Computed values

6H-SiC in P6_3mc, #186, ε_biax = +1.6% in the (0001) plane; GLLB-SC; calculated band gap: 3.30 eV [experiment: unstrained SiC (6H, P63mc): band gap 3.0 eV (indirect)]
In2Al4P3Bi3 in P3m1, #156; DFT-r2SCAN; calculated band gap: 0.00 eV
D019 Fe3Ga in P6_3/mmc, #194, +1.6% (10-10) biaxial strain, out-of-plane dimension fixed; DFT-r2SCAN; calculated band gap: 0.00 eV
SrZnO2 in R-3m, +2.4% biaxial strain in the (0001) plane, other dimensions held; DFT-HSE06; calculated band gap: 3.72 eV [experiment: SrZnO2 (Pnma): band gap 3.95 eV (nanostructure, optical absorption edge)]
ordered Mg0.5Cd0.5S in R3m, #160; evGW0@r²SCAN; calculated band gap: 3.48 eV
BaSr5Si2O10 in Fmm2, #42, ε_biax = -3.6% in the (001) plane; DFT-r2SCAN; calculated band gap: 4.36 eV
Cs2KMoBr6 in Fm-3m, #225; DD-r²SCANH; calculated band gap: 5.15 eV
Ag2HgGeSe2Te2 in Fmm2, #42, -1.5% [100] uniaxial strain; sX-LDA; calculated band gap: 0.00 eV